Calculated properties

[HSE06+D3] C₇H₇FN₂S [P1̄, No. 2], under 2 GPa: calculated smallest direct gap = 4.358 eV, hole mass (harmonic mean over directions) = 2.829 m_e
[GW (G0W0 from HSE06)] Rb₂SrSn₂S₄ [C2/m, No. 12], biaxial ε∥ = +1%, (001) plane: calculated smallest direct gap = 2.071 eV
[DD-RSH-CAM] CdBe₂HgS₄ [I4̄2m, No. 121]: calculated smallest direct gap = 2.964 eV
[HSE06+D3(BJ)] vanadium(IV) fluoride [P2₁/c, No. 14], ↑↓↑↓ spin stacking of (001) planes: calculated smallest direct gap = 4.018 eV, largest spin moment on one atom = 0.988 μB
[DD-PBE0] Ca2PtO4 [Cmmm], at 6 GPa: calculated smallest direct gap = 4.059 eV
[PBEsol+D3(BJ)] In₃Al₂P₃As₂ [R3m, No. 160], under 4 GPa: calculated smallest direct gap = 1.006 eV
[N12-SX] Pb2HgSn3S6 [C2/m]: calculated smallest direct gap = 0.831 eV, median energy of the optical transitions = 2.978 eV
[HSE06+D3] C₁₆H₁₂N₈Se₂ [P1̄, No. 2]: calculated smallest direct gap = 2.871 eV
[DFT-HSE06] Na2TiF6 [P-31m], on the lattice of Na2ZrF6: calculated smallest direct gap = 7.052 eV
[r2SCANh] SiHBr₃ [P6₃, No. 173], under 4 GPa: calculated smallest direct gap = 5.626 eV
[DFT-HSE06] Rb₂TlCl₅ [I4mm, No. 107], constrained to the Cs₂TlCl₅ lattice: calculated smallest direct gap = 3.695 eV, median energy of the optical transitions = 10.25 eV
[MN12-SX] ScAgV2O7 [C2], -2.4% uniaxial strain along [100]: calculated smallest direct gap = 3.609 eV
[DFT-HSE06] Mg3BN3 [P4/mmm], +1.5% uniaxial strain along [001], other dimensions held: calculated smallest direct gap = 1.698 eV, energy relative to the unstrained cell = 2.015 meV/atom, uniaxial stress, positive in tension = 4.231 GPa
[DFT-r2SCAN] In3Al2As5 [R3m]: calculated smallest direct gap = 0.809 eV
[AM05] LiLa₂O₃H [Immm, No. 71], applied [100]–[010] shear of +1.5%: calculated smallest direct gap = 2.730 eV
[N12] BaBi₂O₆ [C2/c, No. 15]: calculated smallest direct gap = 1.235 eV; vs measured: BaBi2O6 (P-31m): band gap 2.6 eV (powder, 295 K, diffuse reflectance)
[PBE0@PBE] monoclinic aluminium niobate: calculated smallest direct gap = 6.497 eV
[PBEsol+U] MgZn₂O₃ [P3̄m1, No. 164], biaxial ε∥ = -0.8%, (0001) plane: calculated smallest direct gap = 2.343 eV; vs measured: MgZn2O3 (alloy, P63mc): band gap 3.99 eV (film, optical transmission)
[DFT-HSE06] PbGe₂SeTe₂ [I4/mmm, No. 139]: calculated smallest direct gap = 0.832 eV
[DFT-PBEsol] scheelite-type CaMoO4 [I41/a], +1.6% biaxial strain in the (100) plane, other dimensions held: calculated smallest direct gap = 3.360 eV; vs measured: unstrained CaMoO4 (tetragonal scheelite, I41/a): band gap 3.79 eV (powder, UV-vis diffuse reflectance)
[revM11] Mg₂Zn₂S₃Te [R3m, No. 160]: calculated smallest direct gap = 6.538 eV
[DFT-HSE06] Ag₂CdSiS₃Te [Cm, No. 8], under biaxial strain of +2.4% in the (001) plane, other dimensions fixed: calculated smallest direct gap = 1.633 eV, hole mass (harmonic mean over directions) = 0.847 m_e, energy relative to the unstrained cell = 8.713 meV/atom, mean in-plane stress, positive in tension = 2.418 GPa
[HSE06+D3(BJ)] bismuth disulfide [C2/m, No. 12], [001] axis strained uniaxially by +0.8%: calculated smallest direct gap = 1.942 eV
[DFT-HSE06] Ag2HgZrS2Te2 [C2]: calculated smallest direct gap = 1.220 eV
[HSE06+D3(BJ)] Na₂PdBr₆ [R3̄, No. 148]: calculated smallest direct gap = 2.063 eV, hole mass (harmonic mean over directions) = 0.720 m_e
[DFT-HSE06] SrZrN₂ [I4̄2d, No. 122]: calculated smallest direct gap = 3.401 eV, hole mass (harmonic mean over directions) = 1.119 m_e
[HSE06+D3] tungsten sulfide tetrabromide [P1̄, No. 2], under 2 GPa: calculated smallest direct gap = 2.166 eV
[HSEsol] Mg3Hg2Te5 [I-4m2]: calculated smallest direct gap = 1.314 eV, hole mass (harmonic mean over directions) = 0.316 m_e
[DFT-HSE06] Li₂WS₄ [I4̄2m, No. 121]: calculated smallest direct gap = 2.982 eV
[HSE06+D3] xenon [P6₃/mmc, No. 194], under 4.5 GPa: calculated smallest direct gap = 7.728 eV, hole mass (harmonic mean over directions) = 0.877 m_e; vs measured: Xe (solid, Fm-3m) at ambient pressure: band gap 9.28 eV (exciton absorption spectrum)
[DFT (LDA)] Sr2MgBr6 [C2/m]: calculated smallest direct gap = 3.085 eV
[DFT-r2SCAN] sodium bismuth disulfide [I4₁/amd, No. 141], [110] axis strained uniaxially by +0.5%: calculated smallest direct gap = 1.127 eV; vs measured: NaBiS2 (alloy, Fm-3m): band gap 1.4 eV (nanostructure, optical absorption)